Calculated properties

According to DFT (PBEsol), VSi2C3 (space group P3m1, no. 156) has a theoretical band gap of 0.00 eV. According to DFT (PBEsol), aluminium nitride (space group P42/mnm, no. 136) has a bulk modulus of 190 GPa. Experimentally, AlN (wurtzite, P63mc) has a bulk modulus of 207.9 GPa. At the HSE06 hybrid DFT level, NbSi3C3Sn (space group Pm, no. 6) shows a theoretical band gap of 0.00 eV. At the HSE06 hybrid DFT level, TaRu3Ga2 (space group P4/mmm) shows a bulk modulus of 244 GPa. At the DFT-LDA level, Ba2CuNiGe6 (space group Amm2, no. 38) (at 4 gigapascals) shows a density of states within about 0.2 eV of the Fermi level of 0.322 states/eV per atom. At the DFT (PBEsol) level, CsAcSe2 (space group P63/mmc) (on the lattice of CsAcS2) shows a theoretical smallest direct gap of 2.179 eV. At the DFT-LDA level, CaMgAu2 (space group P4/mmm, no. 123) shows a lowest optical phonon at the zone centre (negative if imaginary) of 65.50 cm⁻¹. At the r2SCAN meta-GGA level, CuGaAl (space group P4/nmm, no. 129) shows a density of 5.644 g/cm³, a mean distance to the nearest neighbour of 2.481 Å, a lattice constant a of 4.093 Å, a lattice constant c of 5.630 Å and a shortest distance from Cu to another atom of 2.475 Å.